orthorhombic SiO2 (C222_1, no. 20), at 4 GPa / r2SCAN meta-GGA (remark: without LO-TO splitting) / maximum zone-center phonon frequency (no LO-TO splitting) 1279 cm-1 [measured: SiO2 (P42/mnm) at ambient pressure: highest zone-centre phonon = 966.2 cm⁻¹ (Raman)]
hexagonal intermetallic NiSn (P6_3/mmc, no. 194) / PET-MAD-S 1.6 (machine-learned potential) (remark: without LO-TO splitting) / maximum zone-center phonon frequency (no LO-TO splitting) 257 cm-1
tetragonal barium cobalt nickel phosphide (BaCoNiP2) (I-4m2, no. 119) / DFT (PBEsol) (remark: without LO-TO splitting) / maximum zone-center phonon frequency (no LO-TO splitting) 362 cm-1
rhombohedral PbB2HfO6 (R-3, no. 148) / DFT (PBEsol) (remark: without LO-TO splitting) / maximum zone-center phonon frequency (no LO-TO splitting) 1236 cm-1
Ca2PtGaN (P4/mmm) / HSE12+SOC (remark: without LO-TO splitting) / maximum zone-center phonon frequency (no LO-TO splitting) 666 cm-1
monoclinic intermetallic NbW3Al4 (Pm, no. 6) / DFT (PBEsol) (remark: without LO-TO splitting) / maximum zone-center phonon frequency (no LO-TO splitting) 349 cm-1
tetragonal ZnSeO4 (I4_1/a, no. 88) / rVV10 (remark: without LO-TO splitting) / maximum zone-center phonon frequency (no LO-TO splitting) 758 cm-1
AgCl (P63mc) / PET-OMat-S (machine-learned potential) (remark: without LO-TO splitting) / maximum zone-center phonon frequency (no LO-TO splitting) 190 cm-1 [measured: AgCl (Fm-3m): highest zone-centre phonon = 119 cm⁻¹ (25 K, far-infrared reflection)]